DFT results

compound & symmetry & case & functional & remark & calculated band gap [eV] & lab value \\
\hline
β-Ge$_{3}$N$_{4}$ & P6$_{3}$/m, no. 176 & uniaxial strain ε = +1% along [1-100] & HSE06@PBE & - & 3.58 & - \\
TaMoCo$_{6}$ & P-6m2, no. 187 & 2.5 GPa & DFT-PBEsol & - & 0.00 & - \\
ordered Mg$_{0.5}$Zn$_{0.5}$Te & R3m, no. 160 & - & HSE06@PBE & - & 2.19 & - \\
B2 W$_{0.5}$Mo$_{0.5}$ & Pm-3m, no. 221 & (001) biaxial strain, ε = +0.75% & DFT-PBE & - & 0.00 & - \\
YSeH & P-6m2, no. 187 & +1.5% equibiaxial strain in (0001), other strain components zero & revPBE & - & 1.46 & - \\
Ni$_{2}$Ge & P6$_{3}$/mmc, no. 194 & 4.5 GPa & DFT-PBEsol & - & 0.00 & - \\
In$_{2}$GaSb$_{3}$ & Imm2, no. 44 & - & DFT-r2SCAN & doubtful: so small a gap may close between the k-points & 0.05 & - \\
Bi$_{2}$FeAlO$_{6}$ & R3, no. 146 & (0001) biaxial strain, ε = +1% & PBE+U & not the ground state & 1.77 & - \\
Al$_{7}$P$_{2}$As$_{5}$ & R3m, no. 160 & - & DFT (LDA) & - & 1.37 & - \\
Li7Ag2N3 & R-3m & - & DFT-PBE & - & 0.58 & - \\
LiBaAs & P-6m2, no. 187 & +2.4% equibiaxial strain in (0001), other strain components zero & GW (G₀W₀@PBEsol) & - & 1.00 & - \\
Cs$_{2}$PbSnCl$_{6}$ & P4/mmm, no. 123 & - & HSE06@PBE & doubtful: differences from other cells or methods may come from unequal k-meshes, smearings or other settings & 2.00 & - \\
AgCuO$_{4}$ & Amm2, no. 38 & - & DFT-PBEsol & - & 0.00 & - \\
Cu$_{2}$WS$_{2}$Se$_{2}$ & P2, no. 3 & uniaxial strain ε = +3% along [010] & B3LYP & - & 2.22 & - \\
MgFe6Ga6 & P6/mmm & - & DFT (LDA) & - & 0.00 & - \\
GaY$_{3}$N$_{4}$ & P-43m, no. 215 & - & PBE0 & - & 2.23 & - \\
BaCaF2Cl2 & P4mm & - & HSE06@PBE & - & 6.51 & - \\
Bi$_{2}$Sb$_{2}$Se$_{3}$Te$_{3}$ & Cm, no. 8 & applied [001]–[010] shear of +2.25% & PBE+D4 & - & 0.00 & - \\
GeSi$_{5}$ & P3m1, no. 156 & (0001) biaxial strain, ε = +2.25% & optB88-vdW & - & 0.66 & - \\
tetrataenite (NiFe) & - & - & PW91 & - & 0.00 & - \\
4H-SnS$_{2}$ & - & - & DFT-HSE06 & - & 1.92 & band gap 2.22 eV (4-layer polytype, optical absorption) \\
Ta$_{2}$VC$_{2}$Si & I4mm, no. 107 & - & DFT-PBE & - & 0.00 & - \\
Al2B2N3As & P-6m2 & - & rev-vdW-DF2 & - & 0.00 & - \\
I$_{2}$O$_{5}$ & P2$_{1}$/c, no. 14 & (010) biaxial strain, ε = -3% & HSE06@PBE & - & 3.98 & - \\